## cochromite (CoCr2O4)
PBE0 results
lattice constant a: 8.328 Å
measured: a = 8.332 Å (powder)

## beta-FeB (Pnma)
AM05 results
spin moment of Fe: 1.11 μB
measured: ordered moment 1.1 μB (for Fe, 4 K, magnetisation)

## 9R-BaRuO3
LDA results
formation energy: -2.17 eV per atom

## B1 RbCl
PBEsol results
volume: 35.0 Å³ per atom
measured: volume 35.60 Å³/atom (diffraction)

## B11 TiAu (P4/nmm)
revPBE+D3 results
volume: 16.1 Å³ per atom
measured: TiAu (Pm-3m): volume 17.23 Å³/atom (diffraction)

## LiAl(PO4)(OH) (P-1)
HSE06 results
electronic permittivity: 2.59

## RuO2 (P42/mnm)
RPBE results
spin moment of Ru: 0.00 μB

## Hf3Si2 (P4/mbm)
revTPSS results
formation energy: -0.92 eV per atom

## HgCr2Se4 (Fd-3m)
PBEsol results
lattice constant a: 10.694 Å
measured: a = 10.737 Å (cubic spinel, 300 K, X-ray diffraction)

## cubic BaZrO3 (Pm-3m), on the r2SCAN structure
QSGW results
calculated band gap: 6.41 eV
measured: band gap 5.3 eV (cubic perovskite)

## CoSb3 (Im-3)
r2SCAN+rVV10 results
remark: without LO-TO splitting
highest zone-center phonon frequency: 274 cm⁻¹
measured: highest zone-centre phonon 275 cm⁻¹ (skutterudite, infrared-active Fu mode, far-infrared reflection)

## CuSiO3·H2O (R-3)
AM05 results
remark: in its own antiferromagnetic order
net magnetic moment: 0.00 μB per atom

## Eu9MgB20O41S2 (P63/m)
revPBE results
lattice constant a: 8.419 Å
lattice constant c: 25.469 Å

## spinel ZnGa2O4 (Fd-3m)
rev-vdW-DF2 results
calculated least direct gap: 2.61 eV

## WB4 (P63/mmc)
vdW-DF2 results
bulk modulus: 268 GPa
measured: WB4 (hexagonal hP10, P63/mmc): bulk modulus 262.5 GPa (single crystal, 295 K, single-crystal X-ray diffraction under pressure to 54 GPa)

## trirutile ZnTa2O6
r2SCAN+D3 results
static dielectric constant: 37.8
measured: ZnTa2O6 (Pbcn): static permittivity 38 (ceramic, at microwave frequency)

## chalcopyrite-type ZnGeP2
HSE06+D3 results
highest phonon at Γ with LO-TO splitting: 430 cm⁻¹

## C15 GdRh2
rVV10 results
formation energy: -0.72 eV per atom
measured: formation enthalpy -196.2 kJ/mol (powder, direct synthesis calorimetry)

## EuO (Fm-3m)
PBE results
elastic constant C33: 196 GPa
elastic constant C44: 55.8 GPa
elastic constant C66: 55.8 GPa
measured: C44 54 GPa (ultrasonic velocity)

## Cr2GaC (P63/mmc)
revPBE+D3 results
lattice constant a: 2.829 Å
lattice constant c: 12.395 Å
measured: a = 2.884, c = 12.605 Å (powder XRD)

## cubic CdF2
r2SCAN results
elastic constant C44: 24.2 GPa
elastic constant C66: 24.2 GPa
measured: C44 22 GPa (fluorite, single crystal, 295 K)

## rock-salt PbTe
BLYP results
lattice constant a: 6.736 Å
measured: a = 6.44 Å (NaCl type (B1))

## beta-RuP4, single point on the r2SCAN geometry
CAM-B3LYP results
calculated band gap: 4.69 eV
measured: band gap 0.64 eV (h, triclinic, powder, 400 to 550 K, thermal gap, twice the resistivity activation energy, resistivity vs temperature)

## CsCl-type TlBr (Pm-3m)
HSEsol results
Debye temperature: 126 K
measured: Debye temperature 116 K (cubic, single crystal)

## SrBi2O6 (P-31m)
r2SCAN+rVV10, corrected for spin-orbit coupling results
calculated least direct gap: 2.04 eV

## cubic perovskite KNiF3
RPBE results
isotropic shear modulus: 33.9 GPa
isotropic Young's modulus: 86.1 GPa
isotropic Poisson's ratio: 0.269
elastic constant C11: 111 GPa
elastic constant C12: 37.8 GPa
elastic constant C13: 37.8 GPa
measured: shear modulus 45.6 GPa (cubic perovskite, 298 K, Hill average of measured single-crystal elastic constants, ultrasonic pulse), Poisson's ratio 0.273 (perovskite, 298 K, Hill average of measured single-crystal constants, ultrasonic pulse)

## hexagonal Ce2O3
PBE+D3 results
lattice constant a: 3.814 Å
lattice constant c: 5.996 Å
measured: a = 3.88, c = 6.06 Å (D5_2 type, trigonal)

## spinel ZnCr2O4, using the r2SCAN+U-optimized structure
PBEsol+DMFT at 600 K, paramagnetic results
calculated band gap: 3.00 eV

## Tl4Nb2S11 (P-1)
revTPSS results
formation energy: -0.56 eV per atom

## B1 PbSe
PET-MAD (a learned potential that was trained on r2SCAN), at its own relaxed structure and not DFT's results
formation energy: -0.69 eV per atom
measured: formation enthalpy -23.9 kcal/mol, or -0.518 eV/atom (298 K)

## Heusler Ru2TiSn (Fm-3m)
revPBE+D3 results
calculated band gap: 0.00 eV

## Cr5Ge3 (I4/mcm)
PBEsol results
lattice constant a: 9.203 Å
lattice constant c: 4.646 Å
measured: a = 9.41, c = 4.78 Å (tetragonal)